Computed values

formula; symmetry; system; theory; remark; result; lab value
cadmium stannate (Cd2SnO4); P4122; -; DFT (r2SCAN); -; atomic volume 14.0 A^3/atom; Cd2SnO4 (Pbam): volume = 12.51 Å³/atom (diffraction)
ordered PtSn0.25Si0.75; P21; -; DFT (r2SCAN); -; net magnetization 0.00 μ_B/atom; -
Ba31NO31Y; R3m; -; r²SCAN0; -; heat of formation -2.70 eV per atom; -
CsSiF5; R3m; -; r²SCAN+rVV10; -; "shear modulus 5 GPa; E 14 GPa"; -
SrTe4Y2; P2/m; -; hybrid DFT (HSE06); -; computed bandgap 1.33 eV; -
BaKO6PoSc; P4/nmm; -; DFT (r2SCAN); -; heat of formation -2.29 eV per atom; -
B2Cd2F14Pd; P-3; -; r²SCAN+rVV10; -; atomic volume 12.0 A^3/atom; -
barium metatantalate (BaTa2O6); Pbam; -; DFT (r2SCAN); -; heat of formation -3.28 eV per atom; -
O2RbY; P63/mmc; -; r²SCAN+rVV10; -; incompressibility 91 GPa; -
N2ScTa(10-10) surface; P63/mmc; -; DFT (r2SCAN); -; workfunction 3.36 eV; -
InIrP4Si3; P1; -; DFT (r2SCAN); -; "mass density 5.28 g/cc; energy above the lowest-energy combination of other phases 100 meV atom⁻¹; cohesive energy (E_coh) 4.52 eV per atom"; -
AgHg2InS4; I-42m; -; DFT (r2SCAN); -; computed Eg^dir 0.25 eV; -
Al2BaGe2; P-3m1; -; hybrid DFT (HSE06); -; computed bandgap 0.00 eV; -
Hf2ON2; C2/c; -; DFT (r2SCAN); -; atomic volume 12.5 A^3/atom; -
As7Be8EuNa7O32Si; C2; -; DFT (r2SCAN); the magnetic order is undecided; "largest site-resolved magnetic moment 6.73 μ_B; μ_0M_s 0.12 T; min(E_non-FM) − EFM 0.0 meV per magnetic atom"; -
Cu9Mg2GaSn4Te16; P-42m; -; r²SCAN+rVV10; -; "shear modulus 18 GPa; E 47 GPa"; -
PtRbSb(110) surface; P213; slab: large; the study of adsorption in BEEF-vdW (on RPBE's structures); -; "σ_BEEF-vdW(ΔE_ads(H)) 0.10 eV; BEEF-vdW ensemble standard deviation of the CO adsorption energy 0.15 eV; BEEF-vdW error estimate for the adsorption energy of H relative to that of CO 0.09 eV"; -
CoGa2Ni12Sb; P4/mmm; -; DFT (r2SCAN); -; atomic volume 11.3 A^3/atom; -
LiGdMg2(BF4)8; P-1; -; r²SCAN+rVV10; the magnetic order is undecided; net magnetization 0.16 μ_B/atom; -
BiInSn3; P21/m; -; r²SCAN+rVV10; -; net magnetization 0.00 μ_B/atom; -
Pt3Al7; Im-3m; (111) surface; DFT (r2SCAN); -; workfunction 4.15 eV; -
Gd3HfNO5; Cmc21; -; DFT (r2SCAN); -; incompressibility 94 GPa; -
B2CaMnO6; C2/c; -; hybrid DFT (HSE06); -; computed bandgap 3.12 eV; -
NiP2W; P63/mmc; -; DFT (r2SCAN); -; "shear modulus 122 GPa; E 304 GPa"; -